Calculated properties

| Compound | Space group | Case | expt. | Theory | Remark | Result |
|---|---|---|---|---|---|---|
| ordered GaP0.25As0.5Sb0.25 | P-4m2 | N substitutional on As, 1/8 substitution | - | revM11 | - | calculated widest gap in the density of states around E_F 4.668 eV; calculated HOMO-LUMO energy gap ΔE_HL 4.668 eV |
| Pt3RhNb4 | P4/mmm | (110) face, 7.9 Å thick | - | r²SCAN | - | N(E) within ~0.2 eV of E_F 1.051 states/eV per atom |
| AlGa4Au3Y2 | C222 | Li substitutional on Ga (site 3 of 3), 1/12 substitution | - | GGA-PBEsol | - | energy of substitution 0.7 eV |
| SnGaMg14 | Amm2 | neutral Mg vacancy (site 6 of 7), 32-atom cell, μ_i = μ_i(pure element) | - | GGA-PBEsol | - | formation energy 0.6 eV |
| ordered SiS0.5Se1.5 | Cm | Sb substitutional on Se (site 3 of 3), 1/18 substitution | - | r²SCAN+rVV10 | - | net spin magnetic moment per cell 1 μ_B; largest local magnetic moment (spin contribution) 0.333 μ_B |
| Zr3GeSi | C2/m | neutral Zr vacancy (next to 2 Ge and 4 Si), 30-atom cell, μ_i = μ_i(pure element) | - | rev-vdW-DF2 | doubtful: it includes the strain energy of another functional's geometry | formation energy 3.9 eV |
| α-V2O5 | - | (100) face, 8.8 Å thick | - | HSEsol | - | ionization potential 8.3 eV |
| Al2BAs3 | Imm2 | (010) face, 11.4 Å thick | - | PBEsol+D3(BJ) | doubtful: it includes the strain energy of another functional's geometry | surface formation energy 1.3 J/m² |
| VTaSe5 | Pmn21 | - | - | vdW-DF3-opt2 | doubtful: it includes the strain energy of another functional's geometry | E_mix (ref. V2Se5 and Ta2Se5, both Pmmn) 5.311 meV/atom |
| Al4RhIr2Ti | R-3m | - | - | r²SCAN | not the ground state | lattice parameter a 4.286 Å; c-axis length 21.00 Å; crystallographic density D_x 9.590 g cm⁻³; mean distance to the closest neighbouring atom 2.577 Å; shortest interatomic distance d_min 2.536 Å |
| Zr2C | P-3m1 | - | - | r²SCAN | - | N(E) within ~0.4 eV of E_F 0.733 states/eV per atom |
| BiCuBa | I41md | (110) face, 8.3 Å thick | - | r²SCAN+SOC | - | ionization potential 3.3 eV |
| TaRuFeAl | F-43m | (110) surface, 4.2 Å film | - | PBEsol+SOC | - | largest local magnetic moment (spin contribution) 1.253 μ_B; highest atom-resolved orbital moment m_L in absolute value 0.071 μ_B |
| Sn2Al2Sr3 | Immm | (100) face, 6.7 Å thick | - | r²SCAN | - | N(E) within ~0.2 eV of E_F 0.849 states/eV per atom |
| Ni2RhNb | P4/mmm | - | - | mBEEF | - | N(E) within ~0.4 eV of E_F 0.611 states/eV per atom |
| Zr3Se4 | C2/m | (110) face, 10.4 Å thick | - | r²SCAN+SOC | doubtful: it includes the strain energy of another functional's geometry | surface formation energy 0.8 J/m² |
| CoTaSi | Pnma | Al substitutional on Si, 1/8 substitution | - | MS-PBEl | doubtful: it includes the strain energy of another functional's geometry | energy of substitution 1.3 eV |
| LaSrAsSe | R3m | P substitutional on Se, 1/7 substitution | - | GGA-PBEsol | - | calculated widest gap in the density of states around E_F 0.582 eV; calculated HOMO-LUMO energy gap ΔE_HL 0.000 eV |
| Pd5NbMg4 | P4/mmm | neutral Nb vacancy, supercell of 40 atoms | - | GGA-PBEsol | - | N(E) within ~0.4 eV of E_F 0.386 states/eV per atom |
| alpha-GaAgO2 | R-3m | Li substitutional on Ag, 1/7 substitution | - | r²SCAN | - | energy of substitution -2.0 eV |
| Ni4TiZr2Sb4 | I-42m | neutral Ti-on-Ni antisite, supercell of 33 atoms | - | r²SCAN+rVV10 | doubtful | net spin magnetic moment per cell 0.222 μ_B; largest local magnetic moment (spin contribution) 0.541 μ_B |
| Sr5Bi3O | Fmmm | - | - | HISS | doubtful: the average over energy may be far from the value at the Fermi level itself, and can even change the other way | N(E) within ~0.4 eV of E_F 0.244 states/eV per atom |
| Au3In3Sn2 | Pmm2 | (110) surface, 4.8 Å film | - | WC | doubtful: it includes the strain energy of another functional's geometry | surface formation energy 0.7 J/m² |
| ZrLiCsF6 | P312 | neutral Li interstitial, supercell of 27 atoms | - | GGA-PBEsol | doubtful: two programs disagree under PBEsol | largest local magnetic moment (spin contribution) 0.553 μ_B |
| Al4C3 | C2/m | - | Al4C3 (R3m): volume 11.39 Å³/atom (diffraction) | GGA-PBEsol | doubtful: it relaxed to a cell whose proportions differ from the given one's by over 8% | cell volume per atom 11 Å^3/atom |
| MgCd4Te5 | R3m | (11-20) surface, 6.9 Å film | - | SG4 | - | electron affinity (EA) 3.5 eV |
| Y3CuSiS7 | P63 | As substituting for S (site 2 of 3), 1 in 14 | - | r²SCAN | - | net spin magnetic moment per cell 1 μ_B; largest local magnetic moment (spin contribution) 0.255 μ_B |
| ordered Zr0.5Ti0.5TaSi4 | Amm2 | neutral Si vacancy (next to 4 Si, 2 Ta and 2 Ti), supercell of 36 atoms | - | r²SCAN | - | average nearest-neighbor outward relaxation at the defect site -0.010 Å; max. displacement of host atoms 0.156 Å |
| ordered Zr0.5Ti0.5TaSnTe6 | P1 | - | - | MACE-MPA-0 (machine-learned potential) | doubtful: it includes the strain energy of another functional's geometry | E_mix (ref. ZrTaSnTe6 and TiTaSnTe6, both Cm) 1.077 meV/atom |
| MgZnIn | - | (11-20) film, about 9 Å thick | - | GGA-PBEsol | - | lattice parameter a 3.301 Å; lattice parameter b 7.974 Å; mean distance to the closest neighbouring atom 2.838 Å; geometric thickness (center to center of the outermost atoms) 7.807 Å |
| InAuSb | F-43m | Si substitutional on Sb, 1/8 substitution | - | r²SCAN | - | lattice parameter a 6.682 Å; average nearest-neighbor distance at the 4-coordinate dopant site 2.509 Å; ΔV/V (per-atom volumes) -1.642 % |
| MgZn2S3 | Imm2 | (010) surface, 17.4 Å film | - | r²SCAN | - | electron affinity (EA) 3.5 eV |